Sr3Mg7Ga4(112) surface (#12) by r2SCAN → WF 3.42 eV
NaGd4S5(130) surface (#87) by r2SCAN → WF 2.29 eV
Ga2SiTe (#122) by DD-RSH-CAM with spin-orbit coupling → calculated E_g 1.28 eV
Ba3In2O6 (#139) by evGW0 → calculated E_g 2.68 eV [experiment: band gap = 2.8 eV (tetragonal, powder)]
B8O (Cm) by HSE06, without spin-orbit coupling → calculated bandgap of the photodiode absorber 3.15 eV
NaCuSe2 (#58) by r²SCANh → cell volume per atom 22.6 Å³/atom
copper metavanadate (#2) by HSE06 → mean free path above which phonons carry half of the heat at room temperature (Boltzmann transport, HSE06) 4.8 nm, fraction of the scattering of heat-carrying phonons arising from four-phonon (4ph) processes in an HSE06 Boltzmann transport calculation at room temperature 22.1 %, proportion of κ_lat remaining with grain-boundary scattering in 50 nm grains at room temperature (HSE06 hybrid functional) 79.9 %
CdZn2S3 (#36) by r2SCAN → E_f -0.92 eV per atom
Al4Bi3As (#215) by r²SCAN+rVV10 → κ_ph,a (300 K, r2SCAN BTE) 17.81 W/m·K, κ_L along b at room temperature (r2SCAN, phonon BTE) 17.81 W/m·K, κ_L,c(300 K) from DFT (r2SCAN) + phonon BTE 17.81 W/m·K, phonon mean free path at 50% cumulative lattice thermal conductivity at room temperature (BTE, r2SCAN) 224.8 nm, r2SCAN-BTE orientationally averaged lattice thermal conductivity at room temperature in the isotopically pure limit 17.81 W/m·K, four-phonon scattering fraction for heat-carrying modes at room temperature from the Boltzmann transport equation with r2SCAN 20.0 %
Ca2AlNbO6 (#14) by HSE06 → calculated E_g 5.10 eV
Sr2NiSi3 (#189) by r2SCAN → E_f -0.53 eV per atom
AgCuGa2Se4 (#82) by r2SCAN → G-modulus 24 GPa, E-modulus 64 GPa
GdTa3O9 (P21/m) by HSE06 → calculated minimum direct energy gap 5.05 eV
Fe5Ga3Ge2 (Cmcm) by r²SCAN+DMFT at 600 K with a fixed double counting → daylight transmittance of a 10 nm film of the metal from dynamical mean-field theory 25 %, PM-phase bandgap E_g in the DMFT calculation of optical spectra 0.0 eV, ratio of DMFT to DFT optical spectral weight up to 0.5 eV 89 %, α_DMFT(λ = 5000 nm) 26.1 per μm, R(5000 nm) from DMFT 83 %, α_sol (flat surface, DMFT) 46.6 %
SrO3 (Aea2) by r²SCANh → cell volume per atom 14.2 Å³/atom
yttrium scandate (#73) by HSE06 → calculated minimum direct energy gap 5.64 eV